{"formula": "Ti5Nb3", "sg": "P4/mmm", "xc": "DFT-PBEsol", "lowest Γ-point phonon frequency excluding acoustic modes (imaginary reported as negative) [cm-1]": 42.17}
{"formula": "Fr2WOCl5", "sg": "I4mm", "case": "+3% biaxial strain in the (001) plane", "xc": "DFT-PBEsol", "lowest Γ-point phonon frequency excluding acoustic modes (imaginary reported as negative) [cm-1]": 15.70}
{"formula": "CaBiPO6", "sg": "P312", "xc": "DFT-r2SCAN", "lowest Γ-point phonon frequency excluding acoustic modes (imaginary reported as negative) [cm-1]": 111.8, "average electronic part of the relative permittivity": 4.031, "directionally averaged long-wavelength refractive index": 2.008, "refractive index difference n_e − n_o": -0.385}
{"formula": "zinc-blende InP", "sg": "F-43m", "case": "+2% (110) biaxial strain, out-of-plane dimension fixed", "xc": "Vashishta (force field)", "lowest Γ-point phonon frequency excluding acoustic modes (imaginary reported as negative) [cm-1]": 287.5}
{"formula": "Sr3Li2Mg2P4", "sg": "P-3m1", "xc": "DFT-PBEsol", "lowest Γ-point phonon frequency excluding acoustic modes (imaginary reported as negative) [cm-1]": 71.67}
{"formula": "BaRu2Sb2", "sg": "I4/mmm", "xc": "HISS", "lowest Γ-point phonon frequency excluding acoustic modes (imaginary reported as negative) [cm-1]": 91.68}
{"formula": "hexagonal Al4SiC4", "case": "-0.75% biaxial strain parallel to (0001)", "xc": "DFT-PBEsol", "lowest Γ-point phonon frequency excluding acoustic modes (imaginary reported as negative) [cm-1]": 80.29}
{"formula": "BiVO4", "sg": "I41/a", "case": "on the lattice of InVO4", "xc": "DFT-HSE06", "lowest Γ-point phonon frequency excluding acoustic modes (imaginary reported as negative) [cm-1]": 82.85}
{"formula": "Sc2Te", "sg": "P4/nmm", "xc": "DFT-r2SCAN", "remark": "doubtful: it relaxed to a cell whose proportions differ from the given one's by over 8%", "lowest Γ-point phonon frequency excluding acoustic modes (imaginary reported as negative) [cm-1]": 56.07}
{"formula": "In3Al4P7", "sg": "R3m", "case": "uniaxially strained by +2.4% along [1-100]", "xc": "DFT-r2SCAN", "lowest Γ-point phonon frequency excluding acoustic modes (imaginary reported as negative) [cm-1]": 38.66}
{"formula": "HgTlAlSeTe3", "sg": "P1", "xc": "DFT-r2SCAN", "lowest Γ-point phonon frequency excluding acoustic modes (imaginary reported as negative) [cm-1]": 34.41}
{"formula": "YPd2Al", "sg": "P6_3/mmc", "case": "under 6 GPa", "xc": "DFT-PBEsol", "lowest Γ-point phonon frequency excluding acoustic modes (imaginary reported as negative) [cm-1]": 82.14}
{"formula": "Ca3MgPNI2", "sg": "Pm", "xc": "DFT-r2SCAN", "lowest Γ-point phonon frequency excluding acoustic modes (imaginary reported as negative) [cm-1]": 56.74, "average electronic part of the relative permittivity": 5.426, "directionally averaged long-wavelength refractive index": 2.329}
{"formula": "Pd2In3", "sg": "P-3m1", "case": "-1.6% biaxial strain parallel to (0001)", "xc": "DFT-HSE06", "lowest Γ-point phonon frequency excluding acoustic modes (imaginary reported as negative) [cm-1]": 92.11}
{"formula": "RbZn4P2As", "sg": "P4/mmm", "xc": "MACE-MPA-0+D3(BJ) (machine-learned potential)", "lowest Γ-point phonon frequency excluding acoustic modes (imaginary reported as negative) [cm-1]": 47.63}
{"formula": "TaMo6", "sg": "R-3m", "case": "+2% (0001) biaxial strain, out-of-plane dimension fixed", "xc": "MACE-MPA-0 (machine-learned potential)", "lowest Γ-point phonon frequency excluding acoustic modes (imaginary reported as negative) [cm-1]": 135.7}
{"formula": "NbNi", "sg": "P4/nmm", "xc": "HISS", "lowest Γ-point phonon frequency excluding acoustic modes (imaginary reported as negative) [cm-1]": 174.1}
{"formula": "NaMoTl2F6", "sg": "Fm-3m", "case": "+2% biaxial strain parallel to (111)", "xc": "DFT-PBEsol", "lowest Γ-point phonon frequency excluding acoustic modes (imaginary reported as negative) [cm-1]": -46.99}
{"formula": "InAl3Sb2As2", "sg": "Cm", "case": "+0.8% biaxial strain in the (010) plane", "xc": "DFT-r2SCAN", "lowest Γ-point phonon frequency excluding acoustic modes (imaginary reported as negative) [cm-1]": 43.46}
{"formula": "Zr3NbV4Ge4", "sg": "I4mm", "xc": "DFT-r2SCAN", "lowest Γ-point phonon frequency excluding acoustic modes (imaginary reported as negative) [cm-1]": 113.3}
{"formula": "RhNiMg2", "sg": "P4/mmm", "xc": "DFT-PBEsol", "lowest Γ-point phonon frequency excluding acoustic modes (imaginary reported as negative) [cm-1]": 87.95}
{"formula": "BaCaCu2Zn2", "sg": "P-3m1", "xc": "DFT-PBEsol", "lowest Γ-point phonon frequency excluding acoustic modes (imaginary reported as negative) [cm-1]": 59.86}
{"formula": "Rb3NbSeTe3", "sg": "R3m", "case": "-1.2% biaxial strain parallel to (0001)", "xc": "DFT-PBEsol", "lowest Γ-point phonon frequency excluding acoustic modes (imaginary reported as negative) [cm-1]": 37.93}
{"formula": "beta-HgS", "sg": "F-43m", "case": "+0.5% uniaxial strain along [001]", "xc": "BLYP", "lowest Γ-point phonon frequency excluding acoustic modes (imaginary reported as negative) [cm-1]": 133.4}
{"formula": "IrAl5", "sg": "Pmmm", "case": "+2.4% biaxial strain parallel to (010)", "xc": "DFT-PBEsol", "lowest Γ-point phonon frequency excluding acoustic modes (imaginary reported as negative) [cm-1]": 109.5}
{"formula": "D022 VPd3", "sg": "I4/mmm", "case": "+1.5% shear strain between [100] and [001]", "xc": "DFT-r2SCAN", "lowest Γ-point phonon frequency excluding acoustic modes (imaginary reported as negative) [cm-1]": 142.9}
{"formula": "NbFe2In", "sg": "Fm-3m", "case": "+1% biaxial strain parallel to (110)", "xc": "DFT-PBEsol", "lowest Γ-point phonon frequency excluding acoustic modes (imaginary reported as negative) [cm-1]": 181.4}
{"formula": "Ni2B", "sg": "I4/mcm", "case": "under 4.5 GPa", "xc": "DFT-PBEsol", "lowest Γ-point phonon frequency excluding acoustic modes (imaginary reported as negative) [cm-1]": 165.7}
{"formula": "2H-WSe2", "case": "under 1.5 GPa", "measured": "WSe2 (P63/mmc) at ambient pressure: thermal conductivity 40 W/(m K) (in the basal plane, 295 K, time-domain thermoreflectance), thermal conductivity 2 W/(m K) (along c, bulk)", "xc": "rev-vdW-DF2", "lowest Γ-point phonon frequency excluding acoustic modes (imaginary reported as negative) [cm-1]": 27.12, "average lattice thermal conductivity at 300 K [W/m·K]": 36.17, "κ_L (⊥ c, 300 K) [W/m·K]": 51.88, "κ_ph ∥ c at 300 K [W/m·K]": 4.741, "average lattice thermal conductivity of the isotopically pure crystal at 300 K [W/m·K]": 39.03}
{"formula": "ordered Ta0.25Nb0.75N", "sg": "Cmm2", "xc": "SevenNet-l3i5 (machine-learned potential)", "lowest Γ-point phonon frequency excluding acoustic modes (imaginary reported as negative) [cm-1]": 152.2}
{"formula": "Pd4Ni", "sg": "I4/mmm", "case": "uniaxially strained by -1% along [110]", "xc": "DFT-PBEsol", "lowest Γ-point phonon frequency excluding acoustic modes (imaginary reported as negative) [cm-1]": 90.17}
{"formula": "Sc3Ni2Zn", "sg": "P4/mmm", "case": "-2.4% biaxial strain in the (100) plane", "xc": "DFT-HSE06", "lowest Γ-point phonon frequency excluding acoustic modes (imaginary reported as negative) [cm-1]": 86.55}